compound  space group  system  method  remark  result  lab value
YGaGe  P6_3/mmc  -  DFT (LDA)  doubtful: it includes the strain energy of another functional's geometry  heat of formation -0.68 eV/atom  -
Lu3Si5N9O  Pbcm  -  DFT-PBEsol  without LO-TO splitting  maximum zone-center phonon frequency (no LO-TO splitting) 1171 cm⁻¹  -
AuGeSb  F-43m  +3% uniaxial deformation along [110]  r²SCAN-L  -  average DOS within approximately ±0.2 eV of the Fermi level 0.287 states/eV per atom; average band velocity magnitude at EF 7.164 10⁵ m/s; strain-induced change in total energy 1.894 meV/atom; uniaxial stress (tension positive) 0.889 GPa  -
Ag2AuSbTe4  I-42m  -  BEEF-vdW  -  cell volume per atom 34.8 A^3/atom  -
C2N2Te3  Pnma  -  rVV10  without LO-TO splitting  maximum zone-center phonon frequency (no LO-TO splitting) 2080 cm⁻¹  -
LaAlPAs  Cm  -  SCAN+rVV10  -  cell volume per atom 25.9 A^3/atom  -
KTaF6  R-3m  -  DFT-PBEsol  -  cell volume per atom 17.4 A^3/atom  -
Pb3Cd2S5  I4/mmm  biaxially strained by +1.5% in the (100) plane  DFT-r2SCAN  -  directional harmonic mean hole mass ⟨1/mh*⟩⁻¹ 0.259 mₑ; strain-induced change in total energy 3.718 meV/atom; mean in-plane normal stress in the tension-positive convention 1.592 GPa  -
Re2Ti2S3Te5  P3m1  -  DFT-HSE06  -  theoretical energy gap 0.00 eV  -
NbCo2  P6_3/mmc  -1% uniaxial deformation along [0001]  MACE-MPA-0 (machine-learned potential)  -  cell volume per atom 12.8 A^3/atom  unstrained NbCo2 (Fd-3m): volume = 12.95 Å³/atom (diffraction)
ordered InSe0.5S0.5  R3m  -  r²SCAN+D3(BJ)  -  heat of formation -0.70 eV/atom  -
NbZn2  I4/mmm  -  DFT (LDA)  -  cell volume per atom 14.1 A^3/atom  NbZn2 (P63/mmc): volume = 15.02 Å³/atom (diffraction)
ordered Ba0.8Sr0.2Te  R-3m  -  DFT-r2SCAN  -  directional harmonic mean hole mass ⟨1/mh*⟩⁻¹ 0.423 mₑ  -
In3GaAs2Sb2  Fmm2  biaxially strained by -1.5% in the (001) plane  DFT-PBEsol  -  maximum first-shell In–neighbour separation r_max 2.771 angstrom; perpendicular strain ε⊥ along the (001) normal 1.583 %  -
BiAlH6  Fm-3m  -  DFT-r2SCAN  -  density 3.553 g/cm^3; average nearest-neighbor distance 1.786 angstrom; lattice parameter a 7.677 angstrom; mean radius of the first coordination shell around the hydrogen site 1.741 angstrom  -
ZrNbMn4  F-43m  up-up-down-down magnetic structure  DFT-PBEsol  -  total magnetic moment per atom 0.00 Bohr magnetons per atom  -
BaPbMnO4  I4mm  -  HISS  doubtful: the result may have an error that comes from the set-up or the analysis  largest local spin magnetic moment μ_spin 2.729 μ_B  -
V5Ru3  P4/mmm  biaxially strained by +2.25% in the (001) plane  DFT-PBEsol  -  cell volume per atom 13.3 A^3/atom  -
Ti4GaSn  P-6m2  biaxially strained by -0.5% in the (0001) plane  DFT-PBEsol  -  theoretical energy gap 0.00 eV  -
scheelite-type BaWO4  I4_1/a  starting from the C2/c structure  PET-OMAD-S (machine-learned potential)  -  Poisson's ratio (Voigt–Reuss–Hill average) 0.321; polycrystalline longitudinal elastic wave velocity vl 3.804 km/s; transverse acoustic velocity vT in polycrystalline form 1.952 km/s; elastic Debye temperature θD 255.4 K  -
MoBr4  C2/m  -  rVV10  -  largest local spin magnetic moment μ_spin 0.755 μ_B  -
C10H24Cu2N4O8  P-1  -  rVV10  not the ground state; without LO-TO splitting  maximum zone-center phonon frequency (no LO-TO splitting) 3083 cm⁻¹  -
Ge3Si2C  P3m1  under 6 GPa  rMS-RPBEl  -  average DOS within approximately ±0.4 eV of the Fermi level 0.119 states/eV per atom  -
Ca2PbCl6  P-31m  -  PBEsol+D3(BJ)  -  wavenumber of the lowest-lying optical phonon at the Brillouin zone centre (negative if imaginary) -37.70 cm⁻¹  -